Measurements on NaAlGe (P4/nmm) find a = 4.164, c = 7.427 Å (diffraction). At the r2SCAN level, tetragonal NaAlGe (space group P4/nmm, No. 129) shows a lattice constant a of 4.141 Å, a lattice constant c of 7.340 Å, a density of 3.235 g/cm³, a mean distance to the nearest neighbour of 2.772 Å and a shortest distance between two atoms of 2.599 Å.
At the PBEsol level, a slab model of the (001) surface of HfO2 (hafnium(IV) oxide) (about 8 Å thick) shows a lattice constant a of 6.824 Å, a lattice constant b of 6.824 Å, a mean distance to the nearest neighbour of 1.999 Å and a height between the outermost atoms of 6.412 Å.
At the PBEsol level, Ag substituting for Mg in hcp Mg (space group P63/mmc) (1 in 36) (remark: doubtful: the k-mesh, or the interpolation on it, may be too coarse) shows a lattice constant a of 3.168 Å and a lattice constant c of 5.093 Å.
At the LDA level, tetragonal BaCaF2Cl2 (space group P4mm, No. 99) shows a lattice constant a of 4.038 Å and a lattice constant c of 6.887 Å.
According to PBE+D3(BJ), hexagonal ordered GaTe0.5Se0.5 (space group P-6m2, No. 187) has a lattice constant a of 3.935 Å and a lattice constant c of 16.28 Å.
In experiments on PbO (P4/nmm), a = 3.978, c = 5.026 Å (300 K, diffraction) and the density is 9.2 g/cm³ (litharge). At the rev-vdW-DF2 level, α-plumbous oxide shows a lattice constant a of 4.033 Å, a lattice constant c of 5.043 Å, a density of 9.040 g/cm³, a mean distance to the nearest neighbour of 2.341 Å and a mean distance from Pb to its 4 nearest neighbours of 2.341 Å.
At the r²SCAN+D3(BJ) level, trigonal MoSeS (molybdenum sulfoselenide) (space group P-3m1, No. 164) shows a lattice constant a of 3.234 Å and a lattice constant c of 25.36 Å.
According to PBE, Ga substituting for Zn (Ga_Zn) (site 2 of 2) in hexagonal MgZn2O3 (space group P63mc, No. 186) (1 in 12) has a lattice constant a of 3.302 Å, a lattice constant c of 15.76 Å, a mean distance from the doped site to its 4 nearest neighbours of 1.915 Å and a change in volume per atom of 0.638 %.
At the PBE level, Pb substituting for Nb (Pb_Nb) (site 2 of 4) in orthorhombic ordered NbW0.5Mo0.5 (space group Pmm2, No. 25) (12.5% Pb) shows a lattice constant a of 3.236 Å, a lattice constant b of 4.624 Å, a lattice constant c of 9.220 Å, a mean distance from the doped site to its 14 nearest neighbours of 3.036 Å and a change in volume per atom of 2.102 %.
According to PBE, Cr substituting for Cu (Cr_Cu) in tetragonal CdCuF4 (space group I4/mcm, No. 140) (1 in 4) has a lattice constant a of 5.440 Å, a lattice constant c of 10.50 Å, a mean distance from the doped site to its 4 nearest neighbours of 1.935 Å and a change in volume per atom of 0.472 %.
According to PBEsol, Hg substituting for In (Hg_In) (site 4 of 4) in trigonal In2GaP2As (space group P3m1, No. 156) (1 in 12) has a lattice constant a of 4.074 Å, a lattice constant c of 20.36 Å, a mean distance from the doped site to its 4 nearest neighbours of 2.522 Å and a change in volume per atom of -0.356 %.
According to PBEsol, Ti substituting for Ga (4-fold site) in GaAlO3 (space group Cm) (1 in 6) has a lattice constant a of 12.00 Å, a lattice constant b of 2.976 Å, a lattice constant c of 5.810 Å, a mean distance from the doped site to its 4 nearest neighbours of 1.895 Å and a change in volume per atom of 0.625 %.
At the PBE level, orthorhombic AuIn4 (space group Ccce, No. 68) shows a lattice constant a of 6.415 Å, a lattice constant b of 12.37 Å, a lattice constant c of 6.531 Å, a density of 8.412 g/cm³, a mean distance to the nearest neighbour of 2.897 Å and a shortest distance between two atoms of 2.897 Å.
According to PBE, S substituting for N (S_N) in rhombohedral Zr4C3N (space group R-3m, No. 166) (1 in 4) has a lattice constant a of 3.344 Å, a lattice constant c of 32.72 Å, a mean distance from the doped site to its 6 nearest neighbours of 2.510 Å and a change in volume per atom of 2.813 %.
At the PBE level, Sb substituting for Si in beta-Si3N4 (space group P63/m) (1 in 12) shows a lattice constant a of 7.763 Å, a lattice constant c of 2.986 Å, a mean distance from the doped site to its 4 nearest neighbours of 2.051 Å and a change in volume per atom of 4.599 %.
According to PBE, Al substituting for Si (Al_Si) (next to 4 Hf, 2 Si and 3 Ti) in monoclinic ordered Hf0.5Ti0.5Si (space group P21/m, No. 11) (25% Al) has a lattice constant a of 5.228 Å, a lattice constant b of 3.712 Å, a lattice constant c of 6.859 Å, a mean distance from the doped site to its 9 nearest neighbours of 2.695 Å and a change in volume per atom of 3.280 %.
According to r2SCAN, CaLaCd2 (space group Fm-3m) has a lattice constant a of 7.749 Å.
According to LDA, Pb substituting for In (Pb_In) in hexagonal InAl3C3 (space group P-6m2, No. 187) (1 in 4) has a lattice constant a of 3.375 Å, a lattice constant c of 9.404 Å, a mean distance from the doped site to its 2 nearest neighbours of 2.138 Å and a change in volume per atom of 0.420 %.
According to PBEsol, monoclinic ordered Sc0.75Al0.25N (space group C2/m, No. 12) has a lattice constant a of 10.24 Å, a lattice constant b of 3.093 Å, a lattice constant c of 5.374 Å, a density of 4.313 g/cm³, a mean distance to the nearest neighbour of 2.157 Å and a β of the conventional cell of 99.55 °.
According to PBE+D3(BJ), monoclinic SnPtSe4 (space group C2/m, No. 12) has a lattice constant a of 12.73 Å, a lattice constant b of 3.812 Å, a lattice constant c of 6.581 Å, a density of 7.613 g/cm³, a mean distance to the nearest neighbour of 2.564 Å and a β of the conventional cell of 120.7 °.
According to PBEsol, orthorhombic CoNiAl2 (space group Pmc21, No. 26) has a lattice constant a of 4.021 Å, a lattice constant b of 4.924 Å, a lattice constant c of 4.784 Å, a density of 6.016 g/cm³, a mean distance to the nearest neighbour of 2.416 Å and a shortest distance between two atoms of 2.401 Å.
At the PBE level, vanadium substituting for Ti in tetragonal Sr2TiSnO6 (space group I4/m, No. 87) (1 in 4) shows a lattice constant a of 5.655 Å, a lattice constant c of 8.070 Å, a mean distance from the doped site to its 6 nearest neighbours of 1.966 Å and a change in volume per atom of -0.269 %.
Experimentally, GaAs (F-43m) has a = 5.653 Å (zincblende, table headed low temperature) and a density of 5.3169 g/cm³ (single crystal, 298 K). At the PBE level, zincblende gallium monoarsenide (space group F-43m, No. 216) shows a lattice constant a of 5.747 Å, a density of 5.061 g/cm³, a mean distance to the nearest neighbour of 2.489 Å and a shortest distance between two atoms of 2.489 Å.
According to r2SCAN, P substituting for Se (P_Se) in tetragonal Cd3S2Se (space group I-4m2, No. 119) (1 in 5) has a lattice constant a of 4.182 Å, a lattice constant c of 18.05 Å, a mean distance from the doped site to its 4 nearest neighbours of 2.516 Å and a change in volume per atom of -0.742 %.